| crystal | space group | case | method | remark | result |
|---|---|---|---|---|---|
| CdBeGe$_2$P$_4$ | I-4 | - | DD-RSH-CAM | - | calculated fundamental gap at the DD-RSH-CAM level 1.75 eV |
| In$_5$Cu$_2$Zr$_4$ (10-2) surface | P2/m | - | r²SCAN | - | work function φ 4.35 eV |
| Ga$_3$Co$_2$Fe$_3$ | R3m | - | r²SCAN | - | formation enthalpy -0.07 eV/atom |
| Cd4ZnS5 | I-4 | temperature: 300, carriers: electrons, doping: 19 | r²SCAN's bands with HSE06's correction to the gap (with spin-orbit coupling) | - | bandgap calculated with spin–orbit coupling (SOC) 2.25 eV |
| TaY$_4$N$_5$ | I4 | - | r²SCAN | - | compression modulus 167 GPa |
| Cu$_3$Y$_3$Sb$_4$ (310) surface | I-43d | - | r²SCAN+rVV10 | - | work function φ 4.21 eV |
| CoHg$_8$Ag$_{16}$Si$_7$O$_{32}$ | P1 | - | r²SCAN | - | calculated band-gap energy 0.76 eV |
| Bi2O2(TeO3) | Aem2 | orbitals: Bi O Te | r²SCAN+rVV10 | - | energy of exfoliation 39.2 meV/Å²; relative Bi-s weight at the valence band edge of the isolated layer 17 %; proportion of bismuth p states at the top of the valence band of a free-standing single layer 5 %; relative O-s weight at the valence band edge of the isolated layer 1 %; proportion of oxygen p states at the top of the valence band of a free-standing single layer 70 %; relative Te-s weight at the valence band edge of the isolated layer 2 % |
| orthorhombic YF$_3$ | Pnma | start: r²SCAN, carriers: electrons | G₀W₀@r²SCAN, with spin-orbit coupling where it matters, at 300 K | - | electron DOS effective mass (G0W0) 0.80 m_e |
| K$_3$O$_3$N | I4cm | permittivity: HSE06 | an optimally tuned hybrid (PBE-based, from HSE06's permittivity) | - | calculated E$_g$^dir − E$_g$ (optimally tuned hybrid) 0.08 eV; tuned short-range exact-exchange mixing parameter 26.5 %; Wannier spread Ω of the orbital used for tuning 1.40 Å² |
| GeBrF | P2$_1$2$_1$2$_1$ | - | r²SCAN+rVV10 | - | density 3.94 g/cm^3; atomization energy per atom 3.49 eV/atom |
| KCaAsO4 | R-3 | - | a hybrid's calculation of manganese's light (HSE06 ΔSCF on r²SCAN+U's structure, scaled to measurement) | - | photon energy of Mn(II) emission 1.972 eV |
| scheelite ThGeO$_4$ | - | - | DD-RSH-CAM with spin-orbit coupling | - | calculated DD-RSH-CAM minimum direct gap minus fundamental gap 0.00 eV |
| Cu$_2$GeTe$_2$S | Imm2 | - | r²SCAN+rVV10 | - | calculated band-gap energy 0.00 eV |
| HgAgF$_4$ (111) surface | I4/mcm | - | r²SCAN | - | surface energy 0.49 J/m2 |
| AuNa$_2$CsS$_2$ | Pnnm | - | r²SCAN+rVV10 | - | volume per atom 29.5 Å^3/atom |
| TeSe$_2$ | C2 | - | r²SCAN+rVV10 | - | compression modulus 22 GPa |
| BiNi$_2$Te | P-6m2 | - | r²SCAN+rVV10 | - | density 10.20 g/cm^3; signed distance to the hull of all other phases (positive above) 34 meV per atom; atomization energy per atom 3.79 eV/atom; density of states at the Fermi energy 0.63 per eV per atom |
| ZrCoSn | P-62m | (11-21) surface | RPBE | on the ZrCo side of (11−21), O next to Zr, H to Co and Zr | dissociation barrier of adsorbed H$_2$O (RPBE) 0.41 eV; DFT-RPBE transition state energy for dissociative chemisorption of H$_2$O -0.147 eV; E$_{ads}$(dissociated H$_2$O, adjacent fragments, RPBE) -1.77 eV |
| Ti4AlGe7 | I-4m2 | (116) surface | r²SCAN | - | work function φ 4.41 eV |
| VWSe2S2 | P-6m2 | - | r²SCAN | - | density 6.25 g/cm^3; signed distance to the hull of all other phases (positive above) 23 meV per atom; atomization energy per atom 4.79 eV/atom |
| Mo$_2$VC$_2$ | R-3m | Al interstitial defect | r²SCAN | - | single-atom aluminum binding energy in the host -4.37 eV; single-Al insertion potential -1.46 V; V(host + one Al atom) − V(host) 19.0 Å^3; Al-induced change in net cell magnetic moment (one atom added) 0.00 Bohr magnetons |
| TiS2 | R-3m | interstitial Zn | the study of a defect (r²SCAN+rVV10, against HSE06's band edges) | - | E$_f$(defect) at E$_F$ = (E$_V$ + E$_C$)/2 for the most favorable chemical potentials 0.70 eV; interstitial formation energy at mid-gap (elemental reference) -1.04 eV |
| Ti$_3$Sr$_2$O$_8$ | C2/m | - | HSE06 | - | volume per atom 13.2 Å^3/atom |